[PBE0@PBE] Sr2Ca2Al6O13 (space group Fmm2): theoretical E_gap = 5.94 eV
[DFT-PBE] Al3In5N4P4 (space group Cm): theoretical E_gap = 0.00 eV
[DFT-r2SCAN] LaH3O3 (space group P6_3/m): theoretical E_gap = 4.54 eV
[DFT-PBE] Al6P3Sb2As (space group C2), (100) face, 18.4 Å film: theoretical E_gap = 0.77 eV
[HSEsol] NaAgO (space group F-43m), (110) surface, 8.1 Å film: theoretical E_gap = 1.05 eV
[optB88-vdW] TiSiGe (space group F222), (110) face, 4.2 Å film: theoretical E_gap = 0.00 eV
[HSEsol] AgCuO (space group P4_322): theoretical E_gap = 1.61 eV
[DFT-PBEsol] hcp Ru (space group P63/mmc), (0001) surface, 10.7 Å film: theoretical E_gap = 0.00 eV [lab value: bulk Ru (hexagonal, P63/mmc): band gap = 0 eV (a metal, no gap)]
[DFT-PBE] rhombohedral Sb (space group R-3m), (0001) surface, 3.7 Å film: theoretical E_gap = 0.88 eV [lab value: bulk Sb (amorphous): band gap = 0.1 eV]
[DFT-PBE] Sr3SnHf2O9 (space group Cmmm): theoretical E_gap = 4.05 eV
[DFT-r2SCAN] TiO2-II (space group Pbcn), (100) surface, 6.8 Å film: theoretical E_gap = 2.97 eV [lab value: TiO2 (Pbcn): band gap = 3.18 eV (powder, nanostructure, valence-loss EELS and UV-VIS diffuse reflectance)]
[DFT-PBE] NiAl4 (space group R-3m), (10-11) surface, 9.8 Å film: theoretical E_gap = 0.00 eV
[HSE06@PBE] MgTaNbO6 (space group P4_2nm), (100) face, 9.5 Å film: theoretical E_gap = 4.83 eV
[DFT (LDA)] Cr2MoWN4 (space group Fmm2) (remark: doubtful): theoretical E_gap = 0.00 eV
[DFT-HSE06] MgPb4SnS6 (space group P2/m), (110) face, 7.2 Å film: theoretical E_gap = 2.01 eV
[HSE06@PBE] Ta2O5 (space group Cmmm): theoretical E_gap = 3.93 eV [lab value: Ta2O5 (phase not stated): band gap = 3.9 eV]